When PdTl2Cl4 (P4/mmm) is measured, the volume is 31.39 Å³/atom (diffraction). When PdTl2Cl4 (space group P4/mmm) is calculated with DFT-r2SCAN, the volume is 30.9 Å³ per atom.

When CeCl2F6 (space group P-1) is calculated with r2SCAN+rVV10, the volume is 15.6 Å³ per atom.